Bi2O2Se (bismuth oxyselenide) (space group No. 139), point defect Ru_Bi, 10% Ru-doped
functional: DD-RSH-CAM
theoretical E_gap (HOMO-LUMO): 1.018 eV
total spin magnetic moment of the cell: 3 μ_B
largest single-site spin moment (m_max): 2.626 μ_B

VMoO5 (vanadyl molybdate) (space group No. 85)
functional: revPBE0
theoretical E_gap (HOMO-LUMO): 3.294 eV
largest single-site spin moment (m_max): 0.772 μ_B
measured: ordered moment 0.41 μB (for V, 2 K, neutron powder diffraction)

VCa2O3 (space group No. 71), point defect N_O (site 1 of 2), site fraction 1/24
functional: SOGGA
theoretical E_gap (HOMO-LUMO): 0.095 eV

rock-salt tin telluride (space group No. 225), point defect Ti_Sn, site fraction 1/16
functional: DFT-r2SCAN
remark: doubtful: the run may have ended in a false, metastable or unconverged electronic or spin state
theoretical E_gap (HOMO-LUMO): 0.000 eV

Sn2Ge2Si3 (space group No. 8), neutral point defect V_Sn (next to 3 Ge and 1 Sn), supercell size: 42 atoms
functional: r2SCAN+rVV10
theoretical E_gap (HOMO-LUMO): 0.000 eV

Zn3Mg2S4Se (space group No. 8), neutral point defect V_Zn (next to 3 S and 1 Se), supercell size: 30 atoms
functional: DD-r2SCANH
remark: doubtful: the moment doesn't fit the electron count, so bands are partly filled on this k-mesh
theoretical E_gap (HOMO-LUMO): 0.000 eV
total spin magnetic moment of the cell: 1 μ_B
largest single-site spin moment (m_max): 0.381 μ_B

GaIr4Sc5 (space group No. 123)
functional: HISS
theoretical E_gap (HOMO-LUMO): 0.000 eV

Al3B3As4Sb2 (space group No. 156)
functional: M06-SX
theoretical E_gap (HOMO-LUMO): 0.140 eV